Q: What does PET-MAD-S 1.6+D3(BJ) (machine-learned potential) give for monoclinic TiSiO4 (P21/c)?
A: The volume is 8.9 Å³/atom.

Q: What does rev-vdW-DF2 give for hexagonal FeVN2Cl2 (P-6m2) (uniaxial [1-100] strain of +2%)?
A: The volume is 15.4 Å³/atom.

Task: estimate the GFN1-xTB (tight binding) result for zincblende SiGe.
Answer: volume 23.1 Å³/atom

Task: estimate the DFT (PBEsol) result for tetragonal Pt2Si (ε_biax = +1% in the (001) plane).
Answer: volume 15.4 Å³/atom
In experiments on unstrained Pt2Si (I4/mmm), the volume is 15.49 Å³/atom (diffraction).

Task: estimate the r²SCAN+D3(BJ) result for hexagonal Al4N3P (P-6m2).
Answer: volume 18.0 Å³/atom

Q: What does PET-OMat-S+D3(BJ) (machine-learned potential) give for rutile-type ZrO2 (P42/mnm) (-2.25% biaxial strain in the (001) plane)?
A: The volume is 12.5 Å³/atom.
Experimentally, unstrained ZrO2 (P21/c) has a volume of 11.88 Å³/atom (diffraction).

Q: What does MACE-MPA-0 (machine-learned potential) give for Hf2Zn (I4/mmm)?
A: The volume is 19.7 Å³/atom.

Q: What does r2SCAN meta-GGA give for rock-salt GeS (Fm-3m)?
A: The volume is 19.5 Å³/atom.
In experiments on GeS (Pnma), the volume is 20.54 Å³/atom (diffraction).

Task: estimate the MACE-MPA-0+D3(BJ) (machine-learned potential) result for TaNb3N4 (Pmm2).
Answer: volume 10.8 Å³/atom

Task: estimate the GFN1-xTB (tight binding) result for body-centered cubic Ag.
Answer: volume 19.1 Å³/atom
In experiments on Ag (Fm-3m), the volume is 17.05 Å³/atom (293 K, diffraction).

Q: What does DFT (PBE) give for monoclinic Cd2HgZn2S5 (Cm)?
A: The volume is 23.6 Å³/atom.

Q: What does DFT (PBE) give for tetragonal K2SnBr6 (P4/mnc) (uniaxial [100] strain of -1%)?
A: The volume is 35.3 Å³/atom.